Computed values

| Formula | Symmetry | System | Theory | Atomic volume [Å³ per atom] | measured |
|---|---|---|---|---|---|
| La3SnO | Pm-3m | -0.8% biaxial strain in the (001) plane | DFT-PBEsol | 24.6 | - |
| Ruddlesden-Popper Sr2TiO4 | I4/mmm, no. 139 | (110) biaxial strain, ε = +1.5% | DFT-PBEsol | 13.7 | unstrained Sr2TiO4 (I4/mmm): volume = 13.58 Å³/atom (diffraction) |
| Fr2CsK3Br6 | C2/m | - | PET-MAD-S 1.6+D3(BJ) (machine-learned potential) | 42.1 | - |
| Cs1 H5 K3 Na1 | Cm, no. 8 | - | DFT-r2SCAN | 23.1 | - |